Computed values

B3LYP run on demicheleite-(Br) (BiBrS) (space group Pnma), at the r2SCAN+rVV10 geometry (remark: it relaxed far from the starting structure) finished: calculated least direct gap = 3.19 eV [lab value: BiBrS (Pnma): smallest direct gap = 2.25 eV (nanostructure, optical absorption)]
HSE06+D3 run on cubic O8W2Zr (space group P213) (remark: D3 may have made this false) finished: calculated least direct gap = 5.38 eV [lab value: band gap = 4.0 eV (powder)]
HSE06 with spin-orbit coupling run on orthorhombic GeS (space group Pnma), at the r2SCAN+rVV10 geometry finished: calculated least direct gap = 1.69 eV [lab value: smallest direct gap = 1.6 eV (single crystal, room-temperature absorption)]
G₀W₀@HSE06 run on monazite-type O4SeSr, using the r²SCAN-relaxed structure finished: calculated least direct gap = 7.86 eV
DFT (PBE) run on jamesonite (FePb4S14Sb6) finished: calculated least direct gap = 0.33 eV
OFR2 run on spinel Cr2Se4Zn finished: calculated least direct gap = 0.34 eV [lab value: optical gap = 1.28 eV (spinel, absorption edge)]
hybrid DFT (HSE06) run on defect chalcopyrite CdGa2S4 finished: calculated least direct gap = 3.27 eV [lab value: smallest direct gap = 3.25 eV (thiogallate, 300 K, forbidden transition, optical)]
r²SCAN0 run on zincblende HgTe finished: calculated least direct gap = 0.64 eV [lab value: band gap = 0 eV (a semimetal, at an unstated temperature)]
hybrid DFT (HSE06) run on GaN finished: calculated least direct gap = 3.21 eV [lab value: band gap = 3.39 eV (wurtzite, 298 K)]
r²SCAN0 run on tetragonal NaO10Te4Y (space group P42/nbc), using the r²SCAN-relaxed structure finished: calculated least direct gap = 5.54 eV
B3LYP run on monoclinic Nb2O6Sn (space group C2/c) finished: calculated least direct gap = 3.39 eV
r²SCANh run on monoclinic FeGe3K2Se8 (space group P21) finished: calculated least direct gap = 2.02 eV [lab value: band gap = 1.95 eV (monoclinic)]